DFT results

DFT-PBE run on TiSTe, 2D sheet, -2% biaxial strain in its plane finished: lowest zone-center optical phonon frequency (negative if imaginary) = 116.1 cm⁻¹
DFT-PBE run on InGaSSe, 2D sheet, +1% uniaxial strain along a shortest lattice vector (remark: doubtful) finished: ionization energy = 5.95 eV
HSE06@PBE run on In4GaP5 [Imm2] finished: computed band gap = 1.39 eV [experiment: Ga0.2In0.8P (alloy, F-43m): band gap = 1.54 eV (single crystal, 300 K, direct, absorption)]
PBE+D3(BJ) run on La3Pb [#221] finished: density of states N(E) averaged over approximately E_F ± 0.2 eV = 1.327 states/eV per atom, Hill shear modulus = 24.58 GPa, Hill-averaged Young's modulus = 62.35 GPa, elastic constant C11 = 66.83 GPa, elastic constant C12 = 33.84 GPa, elastic constant C44 = 32.12 GPa
PET-OMAD-S (machine-learned potential) run on Li4WO4 [I4/m] finished: elastic constant C44 = 67.81 GPa, Hill-averaged Poisson ratio = 0.188, v_L (polycrystal) = 6.248 km/s, isotropic aggregate V_S = 3.873 km/s, θ_D^el = 589.2 K
DFT-PBEsol run on LaB3O6 [C2/c], +2.4% biaxial strain in the (001) plane finished: computed band gap = 4.79 eV
HSE06@PBE run on α-cristobalite SiO2 [P41212] finished: computed band gap = 7.53 eV [experiment: SiO2 (quartz, P3121): band gap = 9.0 eV (approximate)]
DFT (LDA) run on ScGaAl2N4 [#156] finished: lattice parameter along the a axis = 3.194 Å, lattice constant c = 20.57 Å, mass density = 4.107 g/cm3, mean nearest-neighbour (NN) spacing = 1.917 Å
DFT-r2SCAN run on Sr2InMnO5 [#46] finished: magnetic moment = 0.00 Bohr magnetons per atom
HSE03 run on HfSnSi2O8 [Immm] finished: computed lowest direct band-gap energy E_dir = 4.202 eV
MACE-MPA-0 (machine-learned potential) run on Mn3Cu3HgAl5 [#99] finished: Hill shear modulus = 34.91 GPa, Hill-averaged Young's modulus = 94.20 GPa, elastic constant C11 = 158.6 GPa, elastic constant C12 = 79.73 GPa, elastic constant C13 = 101.0 GPa, elastic constant C33 = 99.51 GPa
PET-OMAD-S (machine-learned potential) run on SiPb [#186] finished: E_form = 0.46 eV per atom
DFT-PBEsol run on In3Ga2AlSb6 [#21] finished: mass density = 5.433 g/cm3, mean nearest-neighbour (NN) spacing = 2.707 Å, lattice parameter along the a axis = 6.318 Å, lattice constant b = 18.92 Å, lattice constant c = 6.349 Å, mean distance between the antimony site and the 4 closest atoms = 2.740 Å
DFT-PBEsol run on MoCo2Al [#225], +3% uniaxial strain along [001] finished: magnetic moment = 0.52 Bohr magnetons per atom
MACE-MPA-0 (machine-learned potential) run on AgMnO2 [#63] finished: lowest zone-center optical phonon frequency (negative if imaginary) = 43.25 cm⁻¹
DFT-PBE run on TiSi2O6 [#21], -2% biaxial strain in the (001) plane finished: lattice parameter along the a axis = 5.075 Å, lattice constant b = 9.302 Å, lattice constant c = 5.999 Å, mass density = 2.346 g/cm3, mean nearest-neighbour (NN) spacing = 1.645 Å, minimum first-shell coordination distance d_min of Si = 1.619 Å
rev-vdW-DF2 run on TlI (thallous iodide), 2D sheet finished: electron affinity (EA) = 2.69 eV
DFT-PBEsol run on Hf2Zr3CN4 [R-3m], +0.5% biaxial strain in the (0001) plane finished: density of states N(E) averaged over approximately E_F ± 0.2 eV = 0.316 states/eV per atom, total energy per atom referenced to zero strain = 0.771 meV atom⁻¹, average of the two in-plane principal stresses (tension taken as positive) = 2.386 GPa
DFT-PBE run on Cs3La3Si2I4 [#9] finished: computed band gap = 0.64 eV
DFT-r2SCAN run on GeTe (germanium monotelluride), 2D sheet, +1% biaxial strain in its plane finished: ionization energy = 4.48 eV
WC run on PtCu3As2 [#115] finished: V/N = 14.8 Å^3/atom
DFT-r2SCAN run on Ti4Rh5Ni [#123] (remark: doubtful) finished: max. atomic spin moment m_s = 0.549 μ_B
DFT-PBEsol run on CuInSe2 (copper indium selenide) [#25] finished: V/N = 24.9 Å^3/atom [experiment: CuInSe2 (I-42d): volume = 24.24 Å³/atom (diffraction)]
MACE-MPA-0 (machine-learned potential) run on Ni3Sb [P63/mmc] finished: E_form = -0.13 eV per atom [experiment: Ni3Sb (δ, Pmmn): formation enthalpy = -75.3 kJ/mol]